DFT results

At the HSE level, Pd substituting for V (site 2 of 4) in SrV4O10 (P-1) (1 in 8) (remark: doubtful) shows a theoretical largest gap near E_F of 1.767 eV.
At the SCAN0 level, O substituting for N (site 2 of 3) in Zn3MoN4 (Pmn21) (1 in 16) shows a theoretical largest gap near E_F of 2.067 eV, a total magnetization of the cell of 1 μB and a largest atomic spin magnetic moment of 0.779 μB.
At the HSE level, Sb_P (site 3 of 3) in In6GaP7 (R3) (substituted fraction x = 1/14) shows a theoretical largest gap near E_F of 1.328 eV and a theoretical highest occupied to lowest unoccupied eigenvalue gap of 1.328 eV.
At the HSE level, v_Cd⁰ (site 1 of 2) in cadmium monoxide (P6_3mc) (supercell of 32 atoms) shows a theoretical largest gap near E_F of 0.419 eV, a theoretical highest occupied to lowest unoccupied eigenvalue gap of 0.189 eV and a largest atomic spin magnetic moment of 0.628 μB. As measured, undoped CdO (Fm-3m) has an optical gap of 2.3 eV (direct).
According to GGA-PBEsol, Ca4Y7PbO16 (Cm) (close pair) (remark: doubtful) has a theoretical largest gap near E_F of 1.682 eV.
According to r²SCAN+D3(BJ), v_O⁰ in TeOSe (P2_1/m) (supercell of 24 atoms) has a theoretical largest gap near E_F of 1.111 eV and a theoretical highest occupied to lowest unoccupied eigenvalue gap of 1.111 eV.
According to HSE, Ca4PdN2 (Cmcm) (remark: doubtful) has a theoretical largest gap near E_F of 0.828 eV and a theoretical highest occupied to lowest unoccupied eigenvalue gap of 0.828 eV.
At the DD-r²SCANH level, Cl substituting for Br in hexagonal LaBr3 (P63/m) (1 in 18) shows a theoretical largest gap near E_F of 5.649 eV and a theoretical highest occupied to lowest unoccupied eigenvalue gap of 5.649 eV. Measurements on undoped LaBr3 (P63/m) find an optical gap of 5.4 eV (10 K, synchrotron luminescence excitation spectra).
At the HSE level, Hg_S⁰ (site 3 of 3) in ordered Hg0.25Zn0.75S0.75Se0.25 (R3m) (supercell of 32 atoms) shows a theoretical largest gap near E_F of 1.759 eV and a theoretical highest occupied to lowest unoccupied eigenvalue gap of 0.198 eV.
At the evGW0@r²SCAN level, Mo_Ag in wurtz-stannite Ag2CdGeS4 (substituted fraction x = 1/8) shows a theoretical largest gap near E_F of 0.781 eV and a theoretical highest occupied to lowest unoccupied eigenvalue gap of 0.781 eV. Measurements on undoped Ag2CdGeS4 (Pna21) find a band gap of 2.32 eV (UV/vis/NIR diffuse reflectance).
According to HSE, YSc4AlN6 (P2/m) has a theoretical largest gap near E_F of 1.169 eV and a theoretical highest occupied to lowest unoccupied eigenvalue gap of 1.169 eV.
According to GGA-PBEsol, Ga_i⁰ in ordered Ga0.5Al0.5P0.5Sb0.5 (P-4m2) (supercell of 32 atoms) has a theoretical largest gap near E_F of 0.282 eV and a theoretical highest occupied to lowest unoccupied eigenvalue gap of 0.000 eV.